Simulation summary

[r2SCAN] W4BC in P2/c, (100) biaxial strain, ε = -1.5%: theoretical electronic band gap = 0.00 eV
[rev-vdW-DF2] HgN6 in P2_1/c, (100) biaxial strain, ε = +1.5%: theoretical electronic band gap = 2.41 eV
[r²SCANh] RbCrS2 in C2/c, on the lattice of RbCrSe2: theoretical electronic band gap = 1.80 eV
[HSE06+D3] alpha-CF4 in C2/c, +1.5% biaxial strain in the (001) plane, other dimensions held: theoretical electronic band gap = 11.74 eV
[HSE06] rhombohedral Ba2BiTaO6: theoretical electronic band gap = 3.56 eV [lab value: Ba2BiTaO6 (R-3): band gap = 3.2 eV (film, 40 nm, optical absorption)]
[HSEsol+SOC] Ba5Ga5Sn in P-6m2, (0001) biaxial strain, ε = +3.6%: theoretical electronic band gap = 0.00 eV
[HSE06+D3(BJ)] HfZr2SSe5 in P3m1: theoretical electronic band gap = 1.10 eV
[PBEsol] Ru2CuAl6 in C2/c, under uniaxial strain of -0.5% in the [010] direction: theoretical electronic band gap = 0.00 eV
[BEEF-vdW] ordered In0.125Ga0.875Te0.25Se0.75 in P3m1, at 2 GPa: theoretical electronic band gap = 0.00 eV
[r2SCAN] SrScAgSSe2 in Cmcm: theoretical electronic band gap = 1.34 eV
[PBEsol] Au8In2Bi in P-1: theoretical electronic band gap = 0.00 eV
[r2SCAN] Ti3O in R32, at 2 GPa: theoretical electronic band gap = 0.00 eV
[HSE06] Cd3Be3Se2Te4 in Cm: theoretical electronic band gap = 2.17 eV
[HSE06] Ba4BiI5 in Immm, under +1.12% shear between [010] and [001]: theoretical electronic band gap = 1.88 eV
[PBEsol] CuPbF6 in P-3 (remark: doubtful): theoretical electronic band gap = 0.00 eV
[r2SCAN] MnMo7 in P4/mmm: theoretical electronic band gap = 0.00 eV